When SrZrTi2O7 [C2] (on the lattice of CaZrTi2O7) is calculated with r2SCAN-L, the harmonic mean of the directional hole effective masses is 2.221 m_e. When chalcopyrite CuGaS2 (+1.5% uniaxial strain along [100]) is calculated with evGW@r2SCAN, the computed lowest direct band-gap energy E_dir is 2.057 eV. As measured, CuGaS2 (I-42d) has a band gap of 2.53 eV (with an exciton binding energy of 29 meV added, extrapolated to 0 K, by photoluminescence, on a single crystal). We ran OFR2 on Sr3SiO [Pnma] and found that its computed Eg is 0.5 eV. Measurements on Sr3SiO (Pnma) find an optical gap of 0.84 eV (from a Tauc plot for a direct gap, at room temperature, by diffuse reflectance, on a pressed powder). When ordered Ca3Sn0.5Si0.5O [P4/mmm, No. 123] (-1.2% biaxial strain in the (110) plane) is calculated with SOGGA11, the computed lowest direct band-gap energy E_dir is 0.292 eV. We ran DFT-r2SCAN on Ir8Ni [I4/mmm, No. 139] (at 15 GPa) and found that its lattice parameter a is 8.003 angstrom, its lattice parameter c is 3.776 angstrom, its ρ is 21.92 g cm⁻³, its mean nearest-neighbor separation is 2.663 angstrom, its shortest Ni–X distance (X in the first shell) is 2.662 angstrom and its longest Ni–X distance (X = first-shell neighbor) is 2.668 angstrom. We ran HSE06+D3 on He [P63/mmc, No. 194] (remark: doubtful: two programs disagree under rVV10) and found that its cell volume per atom is 13 Å3/atom. We ran DFT-r2SCAN on CoCu2 [P-3m1, No. 164] and found that its cell volume per atom is 11 Å3/atom. We ran M05-2X on Cd3Zn4Te7 [Cm] and found that its computed lowest direct band-gap energy E_dir is 4.153 eV. We ran SCAN on NbAuGa [P63/mmc, No. 194] and found that its density of states within about 0.2 eV of the Fermi energy is 0.561 states/eV per atom. We ran DFT-PBEsol on B2PAs [P3m1, No. 156] (-1.2% biaxial strain in the (0001) plane) and found that its lattice parameter a is 3.233 angstrom, its lattice parameter c is 5.435 angstrom, its ρ is 4.305 g cm⁻³, its mean nearest-neighbor separation is 1.976 angstrom, its shortest B–X distance (X in the first shell) is 1.960 angstrom and its longest B–X distance (X = first-shell neighbor) is 2.086 angstrom. When Y2RePt3Si4 [P-4m2, No. 115] is calculated with DFT-r2SCAN, the density of states within about 0.2 eV of the Fermi energy is 0.331 states/eV per atom. When CrTi2HfC2N2 [Cm, No. 8] (Cm order with 58% unlike pairs) is calculated with DFT-r2SCAN, the magnetization M is 0.3 μ_B/atom.